{"formula": "F4 In1 Mn1", "sg": "I4/mcm, tetragonal", "xc": "PBE+U", "total magnetic moment per atom [μB per atom]": 0.67}
{"formula": "Pt1 Ru1 Ta1 Ti1", "sg": "Pmmm, orthorhombic", "xc": "DFT (PBEsol)", "theoretical E_gap [eV]": 0.00}
{"formula": "Ni3 Pt1", "sg": "Cmmm, orthorhombic", "xc": "DFT (PBE)", "average volume per atom [Å^3/atom]": 12.3}
{"formula": "Ti", "sg": "Im3̄m, cubic", "xc": "DFT (PBEsol)", "D(E) averaged from about 0.2 eV below to about 0.2 eV above E_F [states/eV per atom]": 2.154, "avg. Fermi velocity v_F [10⁵ m/s]": 3.117}
{"formula": "Fe1 H1 O2", "sg": "Pnma, orthorhombic", "xc": "DFT (PBE)", "total magnetic moment per atom [μB per atom]": 0.25}
{"formula": "In1 N4 Sc2 Y1", "sg": "Cmme, orthorhombic", "xc": "DFT (PBEsol)", "ΔE vs. I4̄m2 order [meV per atom]": -6.424}
{"formula": "As2 In3 Sb1", "sg": "Cm, monoclinic", "xc": "PET-OMAD-S (machine-learned potential)", "polycrystalline shear modulus in the Voigt-Reuss-Hill approximation [GPa]": 22.73, "Hill Young's modulus E_H [GPa]": 58.94}
{"formula": "dyscrasite (Ag₃Sb)", "sg": "Pmm2, orthorhombic", "xc": "DFT (PBEsol)", "average volume per atom [Å^3/atom]": 18.9, "experiment": "volume = 18.69 Å³/atom (diffraction)"}
{"formula": "Hg1 Se2 Zn1", "sg": "R3m, rhombohedral", "xc": "PBE+D3(BJ)", "bulk modulus B_0 [GPa]": 54}
{"formula": "Hf1 Se6 Zr2", "sg": "C2/m, monoclinic", "case": "uniaxially strained by +2.4% along [100], zero transverse strain", "xc": "HSE06@PBE", "theoretical minimum direct band gap [eV]": 1.275}
{"formula": "Hf1 Ni1 Si4 Ti2", "sg": "Pm, monoclinic", "case": "pressure: 15 GPa", "xc": "DFT (PBEsol)", "average volume per atom [Å^3/atom]": 13.3}
{"formula": "Ga1 N2 Sc1", "sg": "P4/mmm, tetragonal", "xc": "MACE-MPA-0 (machine-learned potential)", "average volume per atom [Å^3/atom]": 10.8}
{"formula": "B11 TiAg", "sg": "P4/nmm, tetragonal", "case": "pressure: 6 GPa", "xc": "DFT (PBEsol)", "remark": "doubtful", "D(E) averaged from about 0.2 eV below to about 0.2 eV above E_F [states/eV per atom]": 0.499, "avg. Fermi velocity v_F [10⁵ m/s]": 3.526}
{"formula": "Y2Pd2Pb", "sg": "P4/mbm", "xc": "DFT (PBEsol)", "formation energy from the elements [eV atom⁻¹]": -0.86}
{"formula": "As4 Ga1 Sc2 Y1", "sg": "Pmmm, orthorhombic", "case": "pressure: 5 GPa", "xc": "DFT (PBEsol)", "theoretical E_gap [eV]": 0.00}
{"formula": "Mg1 O3 Zn2", "sg": "Cm, monoclinic", "case": "Cm ordered phase, 44% dissimilar pairs", "xc": "DFT (PBEsol)", "theoretical minimum direct band gap [eV]": 1.378, "experiment": "Mg1 O3 Zn2 (alloy, P63mc): band gap = 3.99 eV (film, optical transmission)"}